- CsBeScSe3 (space group Cmcm, #63): DFT-r2SCAN net moment 0.0 μB/atom
- zinc-blende ZnSe (space group F-43m): DFT-r2SCAN shear modulus 30 GPa, Young's modulus 78 GPa; vs measured: shear modulus 29.1 GPa, Young's modulus 67 GPa (polycrystal, standard CVD)